Simulation summary

## Ag2CrInO4 (C2/m)
DFT (r2SCAN) results
remark: not the ground state
largest single-site spin moment (m_max): 2.628 μB

## MgZn4S5 (I-4)
DFT (LDA) results
lowest zone-center optical phonon frequency (negative if imaginary): 91.89 cm-1

## Sr₂AgGa intermetallic (Fm3̄m)
DFT (r2SCAN) results
DOS within ~0.2 eV of EF: 0.774 states/eV per atom
⟨vF⟩: 4.708 10⁵ m/s
direction-averaged ωp: 4.218 eV
ρ × λ (directional average): 15.36 10⁻¹⁶ Ω m²

## Ti₄RuPd intermetallic (P4/mmm)
HISS results
volume per atom: 15 Å³/atom

## HfRuFeAl intermetallic (F4̄3m)
hybrid DFT (HSE06) results
total magnetic moment per atom: 0.3 Bohr magnetons per atom

## Cd₆Te₅Se (Cm)
hybrid DFT (HSE06) results
smallest first-neighbour distance of selenium: 2.678 Å
distance from selenium to the furthest atom in its first coordination sphere: 2.728 Å

## Cs₂RbKH₄ (cesium rubidium potassium hydride) (Cmmm)
OFR2 results
formation enthalpy: -0.2 eV/atom

## NaAlHfO₄ (sodium aluminum hafnium oxide) (I4̄), on the lattice of NaAlVO4
DFT (PBEsol) results
lowest zone-center optical phonon frequency (negative if imaginary): 154.4 cm-1

## Rh₅Ir intermetallic (P4/mmm)
MS-PBEl results
DOS within ~0.2 eV of EF: 1.133 states/eV per atom

## LiZnSn intermetallic (F4̄3m)
PET-OMAD-S (machine-learned potential) results
isotropic shear modulus μ (Hill approximation): 12.25 GPa
modulus of elasticity (Hill average): 33.49 GPa
elastic stiffness coefficient c11: 56.01 GPa
elastic stiffness coefficient c12: 34.75 GPa
elastic stiffness coefficient c44: 13.47 GPa
Poisson's ratio (Voigt–Reuss–Hill average): 0.367

## BaZnO₂ (barium zinc oxide) (Cmcm)
DFT (PBEsol) results
volume per atom: 15 Å³/atom
expt.: BaZnO2 (P3121): volume = 17.00 Å³/atom (diffraction)

## MoNb2Al9 (Fmmm)
DFT (r2SCAN) results
intrinsic resistivity at 300 K: 76 micro-ohm cm